Computed values

Q: What does PET-OMAD-S+D3(BJ) (machine-learned potential) give for MoW3S6Se2 [Cm, #8] (uniaxial strain ∥ [001]: +1.6%)?
A: The atomic volume is 17.2 Å³ per atom.

Q: What does LDA give for ScAlO3 (scandium aluminate) [R32, #155] (remark: doubtful)?
A: The electron effective mass is 1.79 m_0.

Q: What does PET-MAD-S 1.6+D3(BJ) (machine-learned potential) give for Hf2ZrS3Se3 [P3m1, #156] (remark: without LO-TO splitting)?
A: The highest phonon wavenumber at q = 0 (without LO–TO splitting) is 314 cm^-1.

Q: What does LDA give for Pb2RuTaO6 [P4/mmm, #123] (uniaxial strain ∥ [001]: -1%)?
A: The total magnetic moment per atom is 0.08 μB/atom.

Task: estimate the PBEsol result for WC-type chromium monocarbide (ε_biax = -3% in the (0001) plane).
Answer: atomic volume 7.7 Å³ per atom

Task: estimate the r²SCAN result for Ba2CaWO6 [I4/m] (-1.5% biaxial strain in the (110) plane).
Answer: E_strained − E_unstrained 6.332 meV per atom and ⟨σ∥⟩ (tension positive) -4.366 GPa

Task: estimate the revPBE result for ZrGe2SiO8 [Cmmm, #65].
Answer: atomic volume 10.4 Å³ per atom

Q: What does PBEsol give for Sr2FeBiO6 [Fm-3m, #225] (remark: not the ground state)?
A: The formation energy from the elements is -1.93 eV atom⁻¹.

Q: What does PET-OMat-S (machine-learned potential) give for ScTaO4 (scandium tantalate) [I41md, #109]?
A: The atomic volume is 12.2 Å³ per atom.

Q: What does LDA give for In4TeSe2S [P3m1, #156] (remark: doubtful: it includes the strain energy of another functional's geometry)?
A: The formation energy from the elements is -0.42 eV atom⁻¹.

Q: What does PBE+D3(BJ) give for Ta2Mo2O11 [R-3m, #166] (uniaxial strain ∥ [11-20]: +2.25%)?
A: The average lateral strain is -1.023 %.

Q: What does PBE give for Sr2OS [R-3m, #166] (remark: without LO-TO splitting)?
A: The highest phonon wavenumber at q = 0 (without LO–TO splitting) is 313 cm^-1.

Task: estimate the GLLB-SC result for BaSr2S3 [P-3m1, #164].
Answer: calculated Eg^dir 4.813 eV

When unstrained GaN (P63mc) is measured, the volume is 11.52 Å³/atom (diffraction).
Q: What does PW91 give for β-gallium nitride (ε_biax = -2.4% in the (110) plane)?
A: The atomic volume is 11.7 Å³ per atom.

Q: What does Tersoff (force field) give for wurtzite silicon carbide?
A: The energy relative to zinc blende is 0.00 meV per atom.

Q: What does revPBE give for SnCO4 [I-4, #82]?
A: The bulk modulus B is 43 GPa.

Task: estimate the PBEsol result for delta-AuSn [P63/mmc].
Answer: density of states N(E) averaged over approximately EF ± 0.2 eV 0.312 states/eV per atom and average Fermi velocity 11.57 10⁵ m/s

Q: What does r²SCAN+D4 give for GaAl5PAs5 [Cm, #8] (lattice parameters set to InAl5PAs5 values)?
A: The calculated band gap is 1.77 eV.

Q: What does r²SCAN give for Na2ClF [P4/mmm, #123]?
A: The formation energy from the elements is -2.38 eV atom⁻¹.

Q: What does PBE0@PBE give for SrPbZr2O6 [P4/mmm, #123]?
A: The calculated Eg^dir is 5.280 eV.

Task: estimate the PET-OMat-S+D3(BJ) (machine-learned potential) result for BaSrTi2O6 (BST50) [Amm2, #38].
Answer: atomic volume 12.6 Å³ per atom

Q: What does GFN1-xTB (tight binding) give for Ir2CoNi5Si8 [Pm, #6] (uniaxial strain ∥ [010]: +2%) (remark: doubtful: it relaxed to a cell whose proportions differ from the given one's by over 8%)?
A: The atomic volume is 14.1 Å³ per atom.

As measured, Sr2InNbO6 (P21/c) has a volume of 13.36 Å³/atom (diffraction).
Task: estimate the LAK result for Sr2InNbO6 [P4/mmm, #123].
Answer: atomic volume 14.3 Å³ per atom

Q: What does PET-OMat-S (machine-learned potential) give for InAlNSb [R3m, #160]?
A: The bulk modulus B is 62 GPa.